r2SCAN meta-GGA gives Zn7S2Se3Te2 [R3m, rhombohedral] (remark: without LO-TO splitting) a maximum zone-center phonon frequency (no LO-TO splitting) of 327 cm^-1.
CHGNet 0.3.0 (machine-learned potential) gives WO3 [Pbcn, orthorhombic] (+0.5% uniaxial deformation along [100]) a volume of 14.5 Å3/atom. In experiments on unstrained WO3 (P21/c), the volume is 13.24 Å³/atom (diffraction).
MACE-MPA-0 (machine-learned potential) gives In2Al3GaAs4Sb2 [Cm, monoclinic] a longitudinal wave speed cL in a polycrystal of 4.282 km s⁻¹, an aggregate shear-wave velocity VS of 2.267 km s⁻¹ and a Debye characteristic temperature from elastic data of 250.3 K.
GGA-PBEsol gives W3TiC4 [P-6m2, hexagonal] a formation energy per atom of -0.24 eV atom⁻¹.
GGA-PBEsol gives AgInSiSe4 [I-4, tetragonal] a formation energy per atom of -0.41 eV atom⁻¹.
MACE-MPA-0 (machine-learned potential) gives Rh4Co [I4/m] (remark: without LO-TO splitting) a maximum zone-center phonon frequency (no LO-TO splitting) of 204 cm^-1.
optB86b-vdW gives Ag2PdSn [Amm2, orthorhombic] (remark: doubtful: it includes the strain energy of another functional's geometry) a formation energy per atom of -0.03 eV atom⁻¹.
HSE06 hybrid DFT gives BaIr [R-3m] (remark: without LO-TO splitting) a maximum zone-center phonon frequency (no LO-TO splitting) of 120 cm^-1.